Calculated properties

MoAu3P2 [Pccm]
functional: r²SCAN+rVV10
volume per atom: 18 Å^3/atom

Pt₃P₄ [Cc, No. 9]
functional: r²SCAN+rVV10
calculated VBM–CBM gap: 0.0 eV

LaBi2ScO6 [P1]
functional: r²SCAN+rVV10
calculated minimum vertical gap between the valence and conduction bands: 2.74 eV

Hf₃TaFe₈ [P3m1, No. 156], (11-20) surface plane
functional: DFT (r2SCAN)
γ_surf: 2.7 J/m^2

niobium(III) fluoride [I4/m, No. 87]
functional: DFT (r2SCAN)
volume per atom: 16 Å^3/atom

NiPt [Pmma], no spin
functional: DFT (r2SCAN)
calculated VBM–CBM gap: 0.0 eV
measured: Pt0.5Ni0.5 (alloy, disordered fcc, Fm-3m): band gap = 0 eV (a metal, no gap)

SnVF₄ [C2/m, No. 12]
functional: r²SCAN+U+rVV10
ρ: 4.21 g cm⁻³
E_hull (compound itself excluded from the hull): 119 meV/atom
total density of states (TDOS) at EF: 0.21 per eV per atom

iridium(IV) selenide [Pa-3, No. 205]
functional: r²SCAN+rVV10
volume per atom: 18 Å^3/atom
measured: IrSe2 (Pnma): volume = 19.35 Å³/atom (diffraction)

Sc₂SnGe [Cmcm, No. 63]
functional: DFT (r2SCAN)
ΔHf: -0.7 eV/atom

magnesium scandium sulfide [Cmmm, No. 65]
functional: DFT (r2SCAN)
modulus of rigidity: 53 GPa
Young's modulus E: 129 GPa

R-phase BFO
functional: r²SCAN+U
ρ: 8.29 g cm⁻³
E_hull (compound itself excluded from the hull): 4 meV/atom
measured: density = 8.39 g/cm³ (polycrystal, X-ray)

ferrous sulfide [Fmmm, No. 69], double counting: fixed, bands: r2scan, kelvin: 600
functional: r²SCAN+DMFT at 600 K with a fixed double counting, paramagnetic
paramagnetic DMFT band gap: 0.0 eV
largest long-lived local moment along one axis in paramagnetic DMFT: 2.10 Bohr magnetons
largest equal-time local moment ⟨m_z²⟩^(1/2) from dynamical mean-field theory (DMFT): 2.57 Bohr magnetons
measured: FeS (P-62c): band gap = 0.1 eV (p-type)